{"compound": "NiCoMn2Sb2", "space_group": "R3m", "method": "PW91", "magnetic moment per atom [μB per atom]": 1.2}
{"compound": "super-tetragonal bismuth iron oxide", "method": "rev-vdW-DF2", "remark": "not the ground state", "magnetic moment per atom [μB per atom]": 0.9, "experimental value": "BiFeO3 (perovskite): saturation moment per atom = 0.01 μB (in a saturating field, 5 K, weak ferromagnetism of canted antiferromagnet, epitaxial film, SQUID magnetometry)"}
{"compound": "FePb2O3F", "space_group": "P4/nmm", "method": "PBE+U", "magnetic moment per atom [μB per atom]": 0.0}
{"compound": "MnFeCsO4", "space_group": "Cm", "method": "PBE+U", "magnetic moment per atom [μB per atom]": 0.0}
{"compound": "Co8TaTi3", "space_group": "R3m", "method": "GGA-PBEsol", "remark": "doubtful", "magnetic moment per atom [μB per atom]": 0.1}
{"compound": "rock-salt europous oxide", "system": "+0.5% [111] uniaxial strain", "method": "GGA-PBE", "magnetic moment per atom [μB per atom]": 3.5, "experimental value": "unstrained EuO (Fm-3m): saturation moment per atom = 3.52 μB"}
{"compound": "AlCu2Co2", "space_group": "Imm2", "system": "-1.5% [100] uniaxial strain, lateral dimensions fixed", "method": "optB88-vdW", "magnetic moment per atom [μB per atom]": 0.5}
{"compound": "Ni3Pt2Co3", "space_group": "Pm", "system": "+3% [010] uniaxial strain", "method": "GGA-PBEsol", "magnetic moment per atom [μB per atom]": 1.0}
{"compound": "MnS2", "space_group": "Pa-3", "system": "-2.25% uniaxial strain along [111]", "method": "HSE", "magnetic moment per atom [μB per atom]": 0.3}
{"compound": "Heusler Ni2MnGe", "system": "+1.5% [001] uniaxial strain", "method": "optB88-vdW", "magnetic moment per atom [μB per atom]": 0.9}
{"compound": "MoV3O6", "space_group": "R3", "system": "biaxially strained by +2.4% in the (0001) plane", "method": "DFT-LDA", "remark": "doubtful: the result may owe much to the strain of another method's geometry", "magnetic moment per atom [μB per atom]": 0.3}
{"compound": "MnFePtNi", "space_group": "P4mm", "method": "GGA-PBEsol", "magnetic moment per atom [μB per atom]": 1.8}
{"compound": "Cr8PdSi2Sb4", "space_group": "I-42m", "method": "GGA-PBE", "magnetic moment per atom [μB per atom]": 0.7}
{"compound": "Cr2TiHfN4", "space_group": "P2/m", "method": "GGA-PBE", "magnetic moment per atom [μB per atom]": 0.5}
{"compound": "Ni3HgRb4F12", "space_group": "R-3m", "method": "PBE+U", "magnetic moment per atom [μB per atom]": 0.3}
{"compound": "Ca2Ti4V2O13", "space_group": "C2/m", "method": "r²SCAN", "magnetic moment per atom [μB per atom]": 0.2}
{"compound": "TiVZr2Se8", "system": "two-dimensional (2D) nanosheet", "method": "WC", "magnetic moment per atom [μB per atom]": 0.1}
{"compound": "Fe2Ca5Ge2", "space_group": "Pbam", "method": "GGA-PBE", "magnetic moment per atom [μB per atom]": 0.5}
{"compound": "calcite-type vanadium(III) borate", "space_group": "R-3c", "system": "(0001)-layered antiferromagnetic order", "method": "WC", "magnetic moment per atom [μB per atom]": 0.0, "experimental value": "VBO3 (R-3c): net moment = 0.362 μB/atom (from static magnetisation)"}
{"compound": "Ba2TiRuO6", "space_group": "P4/mmm", "system": "-1.5% biaxial strain in the (001) plane", "method": "TPSS", "remark": "doubtful", "magnetic moment per atom [μB per atom]": 0.1}
{"compound": "Ni2Co3Fe5", "space_group": "P4/mmm", "method": "GGA-PBE", "magnetic moment per atom [μB per atom]": 2.0}
{"compound": "L12-ordered PtFe3", "method": "GGA-PBEsol", "magnetic moment per atom [μB per atom]": 2.0, "experimental value": "Fe0.75Pt0.25 (alloy, Fm-3m): saturation moment per atom = 2.27 μB (experiment)"}
{"compound": "Ag4CrFe3O8", "space_group": "C2/m", "method": "r²SCAN", "magnetic moment per atom [μB per atom]": 0.1}
{"compound": "chromium(III) nitride", "space_group": "I4/mmm", "system": "biaxially strained by +1.2% in the (001) plane", "method": "PW91", "magnetic moment per atom [μB per atom]": 0.0}